{"compound": "rhombohedral CdSe", "space_group": "R3m, No. 160", "method": "r2SCAN+D3(BJ)", "remark": "doubtful", "relative permittivity εr (electronic contribution, averaged over directions)": 6.431, "directionally averaged long-wavelength refractive index": 2.536, "measured": "CdSe (wurtzite, P63mc): electronic permittivity 5.8, refractive index 2.55 (at 860 nm)"}
{"compound": "Co3PtN", "space_group": "Pm-3m", "system": "+1% biaxial strain in the (001) plane", "method": "hybrid DFT (HSE06)", "remark": "without LO-TO splitting", "highest phonon wavenumber at q = 0 (without LO–TO splitting) [1/cm]": 620}
{"compound": "Zn2HgAsI3", "space_group": "Pm", "system": "+0.8% biaxial strain in the (010) plane", "method": "DFT (r2SCAN)", "remark": "without LO-TO splitting", "highest phonon wavenumber at q = 0 (without LO–TO splitting) [1/cm]": 253}
{"compound": "trigonal PbZn2SeTe2", "space_group": "P3m1, No. 156", "method": "optB86b-vdW", "remark": "doubtful: it includes the strain energy of another functional's geometry", "formation enthalpy [eV/atom]": -0.30}
{"compound": "monoclinic Mg2ZrIn", "space_group": "C2/m, No. 12", "method": "HSE12s", "computed VBM–CBM gap [eV]": 0.00}
{"compound": "trigonal Sn4Ge7C", "space_group": "P3m1, No. 156", "method": "DFT (r2SCAN)", "lowest zone-center optical phonon frequency (negative if imaginary) [1/cm]": 29.05}
{"compound": "B7N5P2", "space_group": "I-4m2", "method": "MACE-MPA-0 (machine-learned potential)", "remark": "doubtful: it relaxed to a cell whose proportions differ from the given one's by over 8%", "formation enthalpy [eV/atom]": -0.66}
{"compound": "Ca2VI6", "space_group": "P-31m", "method": "PET-OMat-S+D3(BJ) (machine-learned potential)", "VRH shear modulus G [GPa]": 7.67, "Young's modulus E in the Hill approximation [GPa]": 19.62, "elastic stiffness coefficient c11 [GPa]": 36.27, "elastic stiffness coefficient c12 [GPa]": 9.89, "elastic stiffness coefficient c13 [GPa]": 7.05, "elastic stiffness coefficient c33 [GPa]": 19.58}
{"compound": "orthorhombic AlB2PAs2", "space_group": "Imm2, No. 44", "system": "-2% [010] uniaxial strain", "method": "AK13", "computed VBM–CBM gap [eV]": 1.71}
{"compound": "CdN6", "space_group": "C2", "system": "+1.2% uniaxial strain along [100]", "method": "r2SCAN+SOC", "E(ε) − E(0) [meV per atom]": 0.171, "uniaxial stress σ (positive in tension) [GPa]": 0.344}
{"compound": "rhombohedral Ca2TlIO6", "space_group": "R3, No. 146", "method": "MACE-MPA-0 (machine-learned potential)", "elastic stiffness coefficient c44 [GPa]": 28.02, "Hill-averaged Poisson ratio": 0.342, "vL (polycrystal) [km/s]": 4.727, "speed of sound (shear waves, polycrystal) [km/s]": 2.319, "Debye temperature derived from elastic moduli [K]": 307.8}
{"compound": "MgWN2", "space_group": "P63mc", "method": "DFT (r2SCAN)", "lowest zone-center optical phonon frequency (negative if imaginary) [1/cm]": -65.28}
{"compound": "rock-salt ZrC", "space_group": "Fm-3m", "method": "HSEsol", "computed VBM–CBM gap [eV]": 0.00}
{"compound": "monoclinic MgPbHg2S4", "space_group": "Cm, No. 8", "method": "optB88-vdW", "remark": "doubtful: it includes the strain energy of another functional's geometry", "formation enthalpy [eV/atom]": -0.59}
{"compound": "hexagonal ordered Ge0.4Si0.6", "space_group": "P63/mmc, No. 194", "method": "hybrid DFT (HSE06)", "volume per atom [Å³ per atom]": 18.4}
{"compound": "Heusler MnNi2Sb", "space_group": "Fm-3m, No. 225", "method": "OFR2", "formation enthalpy [eV/atom]": -0.13}
{"compound": "trigonal ZrSnSe3Te", "space_group": "P3m1, No. 156", "method": "hybrid DFT (HSE06)", "N(E) within ~0.2 eV of EF [states/eV per atom]": 0.110}
{"compound": "monoclinic Mg4NiRh", "space_group": "P2/m, No. 10", "method": "OFR2", "computed VBM–CBM gap [eV]": 0.00}
{"compound": "monoclinic In2Al3GaAs4P2", "space_group": "Cm, No. 8", "system": "under an applied pressure of 4 GPa", "method": "DFT (r2SCAN)", "volume per atom [Å³ per atom]": 22.6}
{"compound": "orthorhombic CsPS3", "space_group": "Immm, No. 71", "method": "SevenNet-0 (machine-learned potential)", "volume per atom [Å³ per atom]": 34.6}
{"compound": "BaLa2ZrO6", "space_group": "R3", "method": "DFT (PBEsol)", "directional harmonic mean hole mass ⟨1/mh*⟩⁻¹ [m0]": 1.578, "VRH shear modulus G [GPa]": 38.01, "Young's modulus E in the Hill approximation [GPa]": 101.8, "elastic stiffness coefficient c11 [GPa]": 206.7, "elastic stiffness coefficient c12 [GPa]": 122.1}
{"compound": "orthorhombic K3F2Br", "space_group": "Immm, No. 71", "system": "+4.5% [100] uniaxial strain", "method": "DFT (r2SCAN)", "cell length a [Å]": 4.504, "b-axis lattice constant [Å]": 5.194, "c [Å]": 13.19, "theoretical density [g/cc]": 2.531, "avg. NN distance rNN [Å]": 2.710, "minimum distance from Br to its nearest neighbors [Å]": 3.437}
{"compound": "tetragonal AgGaSnO4", "space_group": "I-4, No. 82", "method": "hybrid DFT (HSE06)", "me* [m0]": 0.34}
{"compound": "trigonal Ti3TaAl2C2", "space_group": "P3m1, No. 156", "method": "r2SCAN+D3(BJ)-ATM+SOC", "N(E) within ~0.2 eV of EF [states/eV per atom]": 0.339}
{"compound": "tetragonal BeZn2PbTe4", "space_group": "P-42m, No. 111", "method": "DFT-LDA", "N(E) within ~0.2 eV of EF [states/eV per atom]": 0.074}
{"compound": "orthorhombic RbAuSe", "space_group": "Cmcm, No. 63", "method": "MS2", "directional harmonic mean hole mass ⟨1/mh*⟩⁻¹ [m0]": 0.890}
{"compound": "rhombohedral WSSe", "space_group": "R3m, No. 160", "system": "ε_biax = +1% in the (0001) plane", "method": "GFN1-xTB (tight binding)", "remark": "doubtful: it relaxed to a cell whose proportions differ from the given one's by over 8%; without LO-TO splitting", "highest phonon wavenumber at q = 0 (without LO–TO splitting) [1/cm]": 414, "measured": "WSSe (P3m1): highest zone-centre phonon 422 cm⁻¹ (film, 1 layer, 10 K, Raman)"}
{"compound": "NbS2", "space_group": "C2/m", "method": "DFT-LDA", "volume per atom [Å³ per atom]": 17.8}
{"compound": "monoclinic GaAlInB2N5", "space_group": "Cm, No. 8", "method": "DFT (PBEsol)", "formation enthalpy [eV/atom]": -0.60}
{"compound": "trigonal SrZn2F6", "space_group": "P-31m, No. 162", "method": "PET-MAD-S 1.6 (machine-learned potential)", "volume per atom [Å³ per atom]": 14.2}
{"compound": "NaCaP", "space_group": "P-62m", "method": "DFT-LDA", "bulk modulus K [GPa]": 50}
{"compound": "orthorhombic Ca4NPTe", "space_group": "Cmcm, No. 63", "system": "using the Ca4NAsTe cell parameters", "method": "DFT (r2SCAN)", "avg. NN distance rNN [Å]": 2.602, "avg. NN distance at the P site (9 neighbors) [Å]": 3.233}